Q: What does PBE give for Cs$_{2}$AgAuI$_{3}$Cl$_{3}$ (space group #38) (Amm2 chemical order, 67% hetero-pairs)?
A: The energy relative to the Fmm2 ordering is -5.358 meV per atom.

Q: What does PBE+D3(BJ) give for monteponite (CdO)?
A: The ρ$_{calc}$ is 7.997 g/cm³, the nearest-neighbor distance averaged over all atoms is 2.371 Å, the cell length a is 4.742 Å and the average nearest-neighbor distance at the 2-coordinate Cd site is 2.371 Å.
As measured, CdO (Fm-3m) has a density of 8.15 g/cm³ (293 K, crystalline) and a = 4.7 Å.

Task: estimate the PBE result for Cu$_{3}$BiS$_{3}$ (space group #19).
Answer: cell length a 6.888 Å, b 7.719 Å, c 10.40 Å, ρ$_{calc}$ 5.952 g/cm³, nearest-neighbor distance averaged over all atoms 2.314 Å and shortest S–neighbor distance in the first coordination shell 2.255 Å
Measurements on it find a = 6.716, b = 7.723, c = 10.395 Å (diffraction, on the paper's own axes) and a density of 6.19 g/cm³ (wittichenite, calculated from X-ray cell).

Q: What does LDA give for ordered Sc$_{0.25}$Al$_{0.75}$N (space group #156) (at a pressure of 8 GPa)?
A: The calculated lowest direct bandgap is 2.946 eV.

Q: What does vdW-DF-cx give for GeSb$_{2}$SeTe$_{3}$ (space group #44)?
A: The calculated energy band gap is 0.00 eV.

Task: estimate the PBE result for HfZr2TiO8 (space group Cm) (+1.5% uniaxial strain along [100]).
Answer: V/N 13.8 Å3/atom

Task: estimate the PBEsol result for InF3 (space group Pm-3m).
Answer: V/N 17.7 Å3/atom
Measurements on InF3 (R-3c) find a volume of 15.19 Å³/atom (diffraction).

Task: estimate the PBEsol result for IrP$_{3}$ (space group #204) (constrained to the IrAs$_{3}$ lattice) (remark: doubtful: the gap is so narrow that the bands may be inverted).
Answer: electron effective mass m* 0.88 m0

Task: estimate the r2SCAN result for ordered In$_{0.5}$Al$_{0.5}$N (space group #156) (+1.5% axial strain in the [0001] direction).
Answer: electron effective mass m* 0.16 m0

Q: What does PBEsol give for ZrTaSi$_{4}$ (space group #38)?
A: The V/N is 15.5 Å3/atom.

Task: estimate the SevenNet-0+D3(BJ) (machine-learned potential) result for HfZr$_{2}$SiO$_{8}$ (space group #25).
Answer: ΔE$_{f}$ -3.02 eV/atom

Q: What does MACE-MPA-0 (machine-learned potential) give for V2Al (space group P42/mnm)?
A: The V/N is 13.9 Å3/atom.